[PBEsol] NiCu2Ag [P2/m]: magnetic moment = 0.03 μB/atom
[LDA] tetragonal Ti2Co [I4/mmm]: magnetic moment = 0.00 μB/atom
[TPSS] Heusler TaCo2Al: magnetic moment = 0.50 μB/atom; vs observed: saturation moment per atom 0.375 μB
[r2SCAN] tetragonal VAu [P4/nmm], P = 16 GPa: magnetic moment = 0.42 μB/atom
[PBEsol] trigonal Ti2W3C2N3 [P3m1]: magnetic moment = 0.02 μB/atom
[PBEsol+U+D3(BJ)-ATM] trigonal CaPr2S3 [P-3m1]: magnetic moment = 0.95 μB/atom
[rev-vdW-DF2+U] monoclinic Li2CrOCl5 [Cm]: magnetic moment = 0.11 μB/atom
[TASK] hexagonal MnO [P63mc] (remark: not the ground state): magnetic moment = 2.50 μB/atom
[r2SCAN] cubic MnAu2Ga [Fm-3m], [110] axis strained uniaxially by +2.4%: magnetic moment = 1.04 μB/atom
[vdW-DF2] tetragonal Ba2VO4 [I4/mmm], +2% biaxial strain parallel to (100): magnetic moment = 0.14 μB/atom
[HSE06] monoclinic Sr2RuCdO6 [C2/m]: magnetic moment = 0.20 μB/atom
[PBEsol] L12 MnNi3, [001] axis strained uniaxially by +1%: magnetic moment = 1.14 μB/atom; vs observed: unstrained MnNi3 (Pm-3m): saturation moment per atom 1.015 μB (ordered, annealed 3 weeks at 470 C, extrapolated to infinite field and 0 K, specific magnetization)
[LDA] IrNi [Pm-3m], on the lattice of IrAl: magnetic moment = 0.00 μB/atom
[r2SCAN] monoclinic NbV3Pd8 [C2/m], constrained to the Ta3NbPd8 lattice: magnetic moment = 0.41 μB/atom
[SCAN] CaCr2As2 [P-3m1] (remark: not the ground state): magnetic moment = 1.60 μB/atom
[SCAN] rhombohedral MnIrO3 [R-3] (remark: not the ground state): magnetic moment = 0.00 μB/atom
[r2SCAN] monoclinic VMoWS4 [Cm] (remark: not the ground state): magnetic moment = 0.41 μB/atom
[MS1] trigonal Pd4CuIn [P3m1], constrained to the Ag4CuIn lattice: magnetic moment = 0.12 μB/atom
[HSE03] tetragonal Fe3GaAl2 [P4/mmm] (remark: doubtful: it relaxed to a cell whose proportions differ from the given one's by over 8%): magnetic moment = 1.34 μB/atom
[PBEsol] cubic Co2Si [Fm-3m], -2% biaxial strain parallel to (001): magnetic moment = 0.16 μB/atom
[SCAN] hexagonal TiO3 [P6322], constrained to the IrO3 lattice (remark: doubtful: the run may have ended in a false, metastable or unconverged electronic or spin state): magnetic moment = 0.00 μB/atom
[LDA] tetragonal Sr2Fe2OSe2F2 [I4/mmm], P = 4 GPa: magnetic moment = 0.87 μB/atom
[SCAN+rVV10] tetragonal ordered MnIn0.5Al0.5 [P4/mmm], constrained to the Mn2InGa lattice: magnetic moment = 1.70 μB/atom
[LDA] cubic ordered FeSn0.5Ge0.5 [Fm-3m], constrained to the Fe2AlGe lattice: magnetic moment = 0.00 μB/atom